DFT results

Formula & Space group & System & Functional & Mean atomic volume [Å3/atom] & experiment \\
\hline
Hg2PI & R3m & - & GGA-PBEsol & 31.3 & - \\
CuVI$_2$H & P2/m, monoclinic & - & GGA-PBEsol & 20.5 & - \\
ordered Ba$_{0.5}$Sr$_{0.5}$NbO$_3$ & P4/mmm, tetragonal & - & LDA & 13.0 & - \\
ordered MnS$_{0.5}$Te$_{0.5}$ & Cm, monoclinic & - & GGA-PBE & 26.8 & - \\
C11b AlCr$_2$ & I4/mmm, tetragonal & - & r²SCAN & 12.3 & - \\
bcc Co & - & - & MACE-MPA-0 (machine-learned potential) & 11.1 & Co (Fm-3m): volume 11.17 Å³/atom (diffraction) \\
NiPS$_3$ & C2/m, monoclinic & - & r2SCAN+rVV10 & 18.4 & - \\
CdAs$_2$ & I4$_1$22, tetragonal & biaxially strained by +2% in the (001) plane & LDA & 24.6 & - \\
Al$_3$Cu$_2$ & P$\bar{3}$m1, trigonal & biaxially strained by -1.6% in the (0001) plane & LDA & 13.8 & - \\
Ga3AlB2N6 & Cm & - & PET-MAD-S 1.6 (machine-learned potential) & 9.3 & - \\
TaZrN$_2$ & P$\bar{6}$m2, hexagonal & under uniaxial strain of -1.5% in the [11$\bar{2}$0] direction & PET-MAD-S 1.6 (machine-learned potential) & 11.1 & - \\
TaHfVC$_3$ & P$\bar{3}$m1, trigonal & - & GGA-PBE & 11.0 & - \\
Ba2N & R-3m & - & LDA & 31.7 & volume 35.03 Å³/atom (293 K, diffraction) \\
MoWTaSi$_6$ & Cm, monoclinic & - & GGA-PBEsol & 13.7 & - \\
AlZnScO$_4$ & R3m, rhombohedral & biaxially strained by +1% in the (0001) plane & r²SCAN & 10.9 & - \\
ordered Nb$_{0.25}$Ta$_{0.75}$O$_2$ & Immm, orthorhombic & - & PET-OMat-S (machine-learned potential) & 12.1 & - \\
HfPtGe2 & Pmn21 & +1% biaxial strain in the (001) plane & PET-OMAD-S (machine-learned potential) & 17.6 & - \\
ordered WGe$_{0.5}$Si$_{1.5}$ & Cm, monoclinic & - & GGA-PBEsol & 13.8 & - \\
ordered Ga$_{0.5}$Al$_{0.5}$P & P$\bar{4}$m2, tetragonal & under 4.5 GPa pressure & PET-MAD-S 1.6 (machine-learned potential) & 19.4 & - \\
B4NP3 & R3m & - & GGA-PBE & 10.4 & - \\
NiAs-type SnPt & P6$_3$/mmc, hexagonal & - & r²SCAN & 20.2 & volume 19.81 Å³/atom (diffraction) \\
NbLaCa$_2$O$_6$ & Pmm2, orthorhombic & - & GGA-PBEsol & 16.9 & - \\
BiSb3SeTe5 & Cm & -2% biaxial strain in the (001) plane & r2SCAN+D3(BJ) & 31.7 & - \\
ordered Mg$_{0.5}$Zn$_{0.5}$O & Cm, monoclinic & biaxially strained by -3% in the (001) plane & rigid-ion Morse (force field) & 11.6 & - \\
PbLiN & P4$_2$/mmc, tetragonal & under 1.5 GPa pressure & PET-MAD-S 1.6 (machine-learned potential) & 16.5 & - \\
alpha-quartz SiO$_2$ & - & - & GGA-PBE & 12.6 & volume 12.58 Å³/atom (diffraction) \\
CuNiMn$_2$ & R3m, rhombohedral & - & r²SCAN & 10.7 & - \\
MgSiO3 & C2/m & - & rigid-ion Morse (force field) & 9.5 & MgSiO3 (Pbca): volume 10.42 Å³/atom (diffraction) \\
ZnCuMg$_2$O$_4$ & P4mm, tetragonal & - & GGA-PBEsol & 9.4 & - \\
stannite Cu2CdSnSe4 & I-42m & - & GGA-PBE & 25.4 & volume 24.26 Å³/atom (diffraction) \\
ordered PbZr$_{0.5}$Ti$_{0.5}$O$_3$ & R3m, rhombohedral & - & MACE-MPA-0 (machine-learned potential) & 14.1 & - \\
Zr$_5$SiN$_8$ & F$\bar{4}$3m, cubic & - & PET-OMat-S (machine-learned potential) & 12.9 & - \\